Formula	Space group	Case	Method	Volume [Å³ per atom]	measured
FeLa2S6Ti	Fm-3m, #225	-	PET-OMAD-S (machine-learned potential)	18.9	-
Se4TaV	Cmmm, #65	ε_[001] = -1.5%, uniaxial	GGA-PBE	22.7	-
C5Si7	Cm	-	GGA-PBEsol	12.4	-
Y4AlN5	C2/m	-	MACE-MPA-0 (machine-learned potential)	13.6	-
GeNiTi	Pnma, #62	under 9 GPa	r²SCAN	13.1	-
Al2CoRu	P2_1, #4	(100)-plane biaxial strain: +1.5%	DFT-LDA	12.7	-
low quartz (O2Si)	-	-	r²SCAN	12.6	volume = 12.58 Å³/atom (diffraction)
ZrO2	P42/nmc	-3% biaxial strain in the (110) plane	PET-OMat-S (machine-learned potential)	11.0	unstrained ZrO2 (P42/nmc): volume = 11.16 Å³/atom (diffraction)
H6K2Pt	Fm-3m, #225	-	PET-OMat-S (machine-learned potential)	15.4	-
GeNi2Si	P2_1/m, #11	under 2.5 GPa	PW91	12.9	-
antifluorite Li2Te	-	ε_[001] = -4.5%, uniaxial	revPBE+D3	21.6	unstrained Li2Te (Fm-3m): volume = 22.93 Å³/atom (diffraction)
La2VMoN4	P-6m2	+2% biaxial strain in the (0001) plane	PET-MAD-S 1.6 (machine-learned potential)	12.8	-